WC run on barium zirconium titanium oxide (Ba2ZrTiO6) (space group Fm-3m, no. 225) finished: calculated smallest direct gap = 2.395 eV
DFT (LDA) run on SbI3 (space group P63), -2.4% uniaxial strain along [11-20] (remark: doubtful) finished: mean electron mass = 0.46 m_e
DFT-PBE run on S2Se2SnTa, isolated sheet, in-plane strain: +0.8%, biaxial (remark: doubtful) finished: work function = 5.36 eV
DFT-PBEsol run on Hg2SeTe (space group R-3m) finished: volume = 25.0 Å³/atom
PET-MAD-S 1.6 (machine-learned potential) run on sodium fluorotitanate (space group P-3m1, no. 164) finished: volume = 12.2 Å³/atom
DFT-PBEsol run on indium gallium aluminum oxide (In2GaAlO6) (space group R3, no. 146), biaxially strained by +1.2% in the (0001) plane (remark: doubtful) finished: hole mass (harmonic mean over directions) = 1.880 m_e
DFT-HSE06 run on barium scandium hafnium oxide (BaSc2HfO6) (space group P4/mmm, no. 123), lattice fixed to that of BaAl2HfO6 finished: calculated band gap = 2.94 eV
DFT-PBEsol run on hexagonal-diamond germanium (space group P6_3/mmc, no. 194) finished: lowest optical phonon at the zone centre (negative if imaginary) = 41.02 cm⁻¹
DFT-PBE run on strontium iodide (space group Fm-3m, no. 225), biaxially strained by +1.5% in the (001) plane (remark: doubtful) finished: mean electron mass = 0.54 m_e
DFT-r2SCAN run on half-Heusler CuMgSb (space group F-43m, no. 216) finished: density of states within about 0.2 eV of the Fermi level = 0.098 states/eV per atom
SCAN run on CaPbO2 (space group Pmma) (remark: doubtful: it includes the strain energy of another functional's geometry) finished: energy of formation = -2.11 eV/atom
PBE+D3 run on IKO4 (space group F-43m, no. 216) finished: mean electron mass = 0.57 m_e
DFT-PBEsol run on niobium molybdenum nitride (NbMoN2) (space group P-3m1, no. 164) finished: volume = 10.1 Å³/atom
DFT-PBE run on strontium hafnium titanium oxide (Sr2HfTiO6) (space group P4/mmm, no. 123) finished: mean electron mass = 0.62 m_e
DFT-PBE run on cadmium niobium selenide (CdNb2Se6) (space group P4_2/mnm, no. 136), lattice fixed to that of ZnNb2Se6 finished: mean distance to the nearest neighbour = 2.529 Å, mean distance from the Cd site to its 6 nearest neighbours = 2.704 Å
DFT-PBEsol run on lithium orthovanadate (space group Pmn2_1, no. 31), P = 3 GPa finished: lattice constant a = 6.231 Å, lattice constant b = 5.362 Å, lattice constant c = 4.827 Å, density = 2.796 g/cm³, mean distance to the nearest neighbour = 1.792 Å; vs experiment: Li3VO4 (Pmn21): a = 6.336, b = 5.456, c = 4.96 Å (powder X-ray diffraction, on the paper's own axes)